Calculated properties

trigonal ZrPCl [P3m1, no. 156] by DFT (LDA) → elastic modulus C33 42.94 GPa, elastic modulus C44 10.50 GPa, Poisson's ratio from the Hill-averaged bulk and shear moduli 0.233
tetragonal Ge5SiN8 [I-4, no. 82] by DFT-PBE → elastic modulus C33 280.1 GPa, elastic modulus C44 152.3 GPa, Poisson's ratio from the Hill-averaged bulk and shear moduli 0.267, theoretical Vickers hardness (Hv, empirical model) 16.05 GPa, longitudinal wave speed cL in a polycrystal 7.955 km s⁻¹, S-wave velocity of the polycrystalline material 4.486 km s⁻¹
trigonal TiHfS4 [P-3m1, no. 164] by r2SCAN+D3(BJ)-ATM → elastic modulus C33 36.36 GPa, elastic modulus C44 10.60 GPa, Poisson's ratio from the Hill-averaged bulk and shear moduli 0.212
K3BaSe2I [P4/mmm] by rev-vdW-DF2 → elastic modulus C33 50.81 GPa, elastic modulus C44 4.58 GPa, Poisson's ratio from the Hill-averaged bulk and shear moduli 0.275, longitudinal wave speed cL in a polycrystal 3.298 km s⁻¹, S-wave velocity of the polycrystalline material 1.837 km s⁻¹, Debye temperature from elastic wave velocities 173.1 K
trigonal GaInCu2O4 [P-3m1, no. 164] by RPBE → elastic modulus C33 311.5 GPa, elastic modulus C44 13.84 GPa, Poisson's ratio from the Hill-averaged bulk and shear moduli 0.368, longitudinal wave speed cL in a polycrystal 5.153 km s⁻¹, S-wave velocity of the polycrystalline material 2.357 km s⁻¹, Debye temperature from elastic wave velocities 332.9 K
tetragonal AlScN2 [P4/mmm, no. 123] by DFT-PBEsol → elastic modulus C33 404.7 GPa, elastic modulus C44 201.4 GPa
1T-tin diselenide by PBE+D3(BJ) → elastic modulus C33 30.97 GPa, elastic modulus C44 10.76 GPa, Poisson's ratio from the Hill-averaged bulk and shear moduli 0.260
tetragonal AlGa2P3 [I-4m2, no. 119] by DFT-PBEsol → elastic modulus C33 131.8 GPa, elastic modulus C44 63.97 GPa, Poisson's ratio from the Hill-averaged bulk and shear moduli 0.254, theoretical Vickers hardness (Hv, empirical model) 7.617 GPa, longitudinal wave speed cL in a polycrystal 6.564 km s⁻¹, S-wave velocity of the polycrystalline material 3.771 km s⁻¹
trigonal Al2W3Ti3C4 [P-3m1, no. 164] by DFT-PBE → elastic modulus C33 352.6 GPa, elastic modulus C44 157.0 GPa
tetragonal SnSi5 [I-4m2, no. 119] by DFT-PBEsol → elastic modulus C33 133.8 GPa, elastic modulus C44 60.68 GPa, Poisson's ratio from the Hill-averaged bulk and shear moduli 0.241, theoretical Vickers hardness (Hv, empirical model) 7.709 GPa, longitudinal wave speed cL in a polycrystal 6.803 km s⁻¹, S-wave velocity of the polycrystalline material 3.972 km s⁻¹
rhombohedral SnGeSeTe [R3m, no. 160] by DFT (LDA) → elastic modulus C33 55.45 GPa, elastic modulus C44 39.22 GPa, Poisson's ratio from the Hill-averaged bulk and shear moduli 0.227, longitudinal wave speed cL in a polycrystal 3.687 km s⁻¹, S-wave velocity of the polycrystalline material 2.191 km s⁻¹, Debye temperature from elastic wave velocities 244.0 K
rhombohedral CdMgSe2 [R-3m, no. 166], fixed MgZnSe2 cell by vdW-DF-cx → elastic modulus C33 153.2 GPa, elastic modulus C44 63.99 GPa
rhombohedral Al3InO6 [R3, no. 146], fixed GaAl3O6 cell by DFT-PBE → elastic modulus C33 409.2 GPa, elastic modulus C44 120.3 GPa, Poisson's ratio from the Hill-averaged bulk and shear moduli 0.290, longitudinal wave speed cL in a polycrystal 9.045 km s⁻¹, S-wave velocity of the polycrystalline material 4.920 km s⁻¹, Debye temperature from elastic wave velocities 783.5 K
ZrHfO4 [I-4m2] by r2SCAN+rVV10 → elastic modulus C33 235.8 GPa, elastic modulus C44 19.07 GPa, Poisson's ratio from the Hill-averaged bulk and shear moduli 0.399, longitudinal wave speed cL in a polycrystal 6.207 km s⁻¹, S-wave velocity of the polycrystalline material 2.550 km s⁻¹, Debye temperature from elastic wave velocities 356.2 K
rhombohedral cadmium iodide [R-3m, no. 166] by r2SCAN+rVV10 → elastic modulus C33 22.54 GPa, elastic modulus C44 5.79 GPa
1T-hafnium diselenide [P-3m1, no. 164] by PBE+D3(BJ) → elastic modulus C33 46.11 GPa, elastic modulus C44 14.13 GPa, Poisson's ratio from the Hill-averaged bulk and shear moduli 0.205
Sn3Ge3N8 [R-3m] by DFT-PBE → elastic modulus C33 397.9 GPa, elastic modulus C44 107.1 GPa, Poisson's ratio from the Hill-averaged bulk and shear moduli 0.221, theoretical Vickers hardness (Hv, empirical model) 18.37 GPa, longitudinal wave speed cL in a polycrystal 7.060 km s⁻¹, S-wave velocity of the polycrystalline material 4.224 km s⁻¹
trigonal ZnCdSSe [P3m1, no. 156] by DFT-PBEsol → elastic modulus C33 112.9 GPa, elastic modulus C44 17.91 GPa, Poisson's ratio from the Hill-averaged bulk and shear moduli 0.346, longitudinal wave speed cL in a polycrystal 4.239 km s⁻¹, S-wave velocity of the polycrystalline material 2.055 km s⁻¹, Debye temperature from elastic wave velocities 239.7 K
hexagonal NbAlC2 [P63mc, no. 186] by DFT-PBEsol → elastic modulus C33 151.9 GPa, elastic modulus C44 67.82 GPa
hexagonal octalithium stannate [P63cm, no. 185] by DFT (LDA) → elastic modulus C33 140.1 GPa, elastic modulus C44 56.24 GPa, Poisson's ratio from the Hill-averaged bulk and shear moduli 0.263, longitudinal wave speed cL in a polycrystal 6.692 km s⁻¹, S-wave velocity of the polycrystalline material 3.794 km s⁻¹, Debye temperature from elastic wave velocities 596.3 K
SiGe [P3m1] by GFN1-xTB (tight binding) → elastic modulus C33 146.2 GPa, elastic modulus C44 31.83 GPa
wurtzite zinc sulfide [P63mc, no. 186] by DFT-PBE → elastic modulus C33 117.7 GPa, elastic modulus C44 19.43 GPa [experimental value: C33 = 138 GPa (single crystal, ultrasonic), C44 = 28.6 GPa]
tetragonal Al3NAs2 [I-4m2, no. 119] by PW91 → elastic modulus C33 110.8 GPa, elastic modulus C44 55.53 GPa, Poisson's ratio from the Hill-averaged bulk and shear moduli 0.269, theoretical Vickers hardness (Hv, empirical model) 7.202 GPa, longitudinal wave speed cL in a polycrystal 6.413 km s⁻¹, S-wave velocity of the polycrystalline material 3.606 km s⁻¹
NaLaZr2O6 [P4/mmm], at 12 GPa by revPBE+U → elastic modulus C33 382.7 GPa, elastic modulus C44 48.53 GPa
trigonal lithium thiogallate [P3m1, no. 156] by DFT-PBEsol → elastic modulus C33 62.01 GPa, elastic modulus C44 11.65 GPa
cristobalite-type germanium dioxide [P41212, no. 92] by r2SCAN+SOC → elastic modulus C33 43.15 GPa, elastic modulus C44 46.66 GPa
tetragonal Al2SrTe4 [I422, no. 97] by rev-vdW-DF2 → elastic modulus C33 75.86 GPa, elastic modulus C44 20.92 GPa, Poisson's ratio from the Hill-averaged bulk and shear moduli 0.247, longitudinal wave speed cL in a polycrystal 3.341 km s⁻¹, S-wave velocity of the polycrystalline material 1.936 km s⁻¹, Debye temperature from elastic wave velocities 198.8 K
tetragonal AlGaIn2As4 [P-42m, no. 111] by AM05 → elastic modulus C33 91.30 GPa, elastic modulus C44 42.82 GPa, Poisson's ratio from the Hill-averaged bulk and shear moduli 0.267, theoretical Vickers hardness (Hv, empirical model) 5.042 GPa, longitudinal wave speed cL in a polycrystal 4.585 km s⁻¹, S-wave velocity of the polycrystalline material 2.583 km s⁻¹
tetragonal Cd4YPO4 [P4/mmm, no. 123] by DFT-PBE → elastic modulus C33 134.4 GPa, elastic modulus C44 29.45 GPa, Poisson's ratio from the Hill-averaged bulk and shear moduli 0.322, longitudinal wave speed cL in a polycrystal 4.645 km s⁻¹, S-wave velocity of the polycrystalline material 2.382 km s⁻¹, Debye temperature from elastic wave velocities 309.4 K
Al3GaH12 [R-3m] by DFT-PBEsol → elastic modulus C33 84.05 GPa, elastic modulus C44 27.54 GPa, Poisson's ratio from the Hill-averaged bulk and shear moduli 0.147, longitudinal wave speed cL in a polycrystal 7.132 km s⁻¹, S-wave velocity of the polycrystalline material 4.587 km s⁻¹, Debye temperature from elastic wave velocities 661.6 K
tetragonal ZnCdMg2O4 [P4/mmm, no. 123] by DFT-PBE → elastic modulus C33 225.4 GPa, elastic modulus C44 84.85 GPa
tetragonal lanthanum oxychloride by DFT (r2SCAN) → elastic modulus C33 92.85 GPa, elastic modulus C44 32.88 GPa, Poisson's ratio from the Hill-averaged bulk and shear moduli 0.289, longitudinal wave speed cL in a polycrystal 4.850 km s⁻¹, S-wave velocity of the polycrystalline material 2.640 km s⁻¹, Debye temperature from elastic wave velocities 325.0 K